Simulation summary

Q: What does vdW-DF-C09 give for Zn5Ge3O8 [Cm] (remark: doubtful: it includes the strain energy of another functional's geometry)?
A: The formation energy is -1.23 eV/atom.

Task: estimate the r2SCAN result for ordered AlP0.2As0.2Sb0.6 [R3m].
Answer: mean electron effective mass 0.17 m_e

Q: What does PBE give for Ba2CoMoO6 [Fm-3m] (at 4.5 GPa)?
A: The volume is 13.0 Å³/atom.
Experimentally, Ba2CoMoO6 (Fm-3m) at ambient pressure has a volume of 13.22 Å³/atom (diffraction).

Task: estimate the WC result for In2GaAs3 [P3m1].
Answer: formation energy -0.22 eV/atom

Task: estimate the MS2 result for Ca2N [R-3m].
Answer: volume 24.2 Å³/atom
In experiments on it, the volume is 24.02 Å³/atom (298 K, diffraction).

Q: What does PBE give for Ge3Si11 [Imm2]?
A: The calculated smallest direct gap is 0.520 eV.

Task: estimate the PBE result for ZnV2O4 [I4_1/amd] (+2.4% [110] uniaxial strain).
Answer: density of states within about 0.4 eV of the Fermi level 0.646 states/eV per atom, largest spin moment on one atom 1.337 μB, energy relative to the unstrained cell 2.560 meV/atom and uniaxial stress, positive in tension 3.433 GPa
Experiment gives unstrained ZnV2O4 (I41/amd) an ordered moment of 0.65 μB (for V, 1.8 K, neutron powder diffraction).

Q: What does MACE-MPA-0 (machine-learned potential) give for Pt2Si3 [P6_3/mmc] ((0001) biaxial strain, ε = -0.75%)?
A: The volume is 15.9 Å³/atom.

Q: What does r2SCAN give for La2TiFeO6 [P4/mmm] (P = 5 GPa) (remark: doubtful)?
A: The net magnetic moment is 0.28 μB/atom.

Task: estimate the PBE result for BiPd [Cmc21] (+1% biaxial strain in the (001) plane).
Answer: density of states within about 0.4 eV of the Fermi level 0.473 states/eV per atom and mean in-plane stress, positive in tension 0.980 GPa

Task: estimate the GLLB-SC result for Cs2LiBiBr6 [Fm-3m] (-0.5% [111] uniaxial strain) (remark: doubtful).
Answer: mean electron effective mass 0.56 m_e

Task: estimate the r²SCAN+D3(BJ) result for Al2CS [R3m] ((0001) biaxial strain, ε = -3%).
Answer: calculated band gap 1.05 eV

Task: estimate the PBEsol result for Sc4YN5 [R-3m].
Answer: formation energy -2.02 eV/atom

Q: What does r2SCAN give for Li5F3Cl2 [R-3m] (P = 1.5 GPa)?
A: The volume is 11.0 Å³/atom.

Q: What does PBEsol give for Hf3N4 [Fd-3m]?
A: The lowest optical phonon at the zone centre (negative if imaginary) is 63.30 cm⁻¹.

Task: estimate the vdW-DF-cx result for AlB5N3As3 [Cm].
Answer: calculated band gap 0.00 eV

Q: What does optB88-vdW give for ordered W0.5Mo0.5SeTe [P3m1]?
A: The calculated smallest direct gap is 1.020 eV.

Task: estimate the PBEsol result for an atomically thin sheet of GeSb2Se4.
Answer: formation energy -0.22 eV/atom

Task: estimate the PBEsol result for CaLa2HfZn4 [R-3m] ([0001] axis strained by +2%, remaining dimensions unchanged).
Answer: density of states within about 0.2 eV of the Fermi level 0.969 states/eV per atom, energy relative to the unstrained cell 2.380 meV/atom and uniaxial stress, positive in tension 1.804 GPa

Q: What does PBE give for RuIr3Si8 [C2/m] (remark: doubtful: it includes the strain energy of another functional's geometry)?
A: The formation energy is -0.40 eV/atom.

Task: estimate the PET-MAD-S 1.6+D3(BJ) (machine-learned potential) result for In2AlP3 [P3m1] (-0.8% [0001] uniaxial strain).
Answer: volume 23.5 Å³/atom

Task: estimate the r2SCAN result for ZnSiCS [P3m1].
Answer: hole mass (harmonic mean over directions) 0.565 m_e

Task: estimate the SCAN result for MoPtSe4 [P-6m2] (remark: doubtful: it includes the strain energy of another functional's geometry).
Answer: formation energy -0.27 eV/atom

Q: What does SevenNet-l3i5 (machine-learned potential) give for ordered LiCl0.25I0.75 [Cm] (P = 0.5 GPa)?
A: The volume is 29.2 Å³/atom.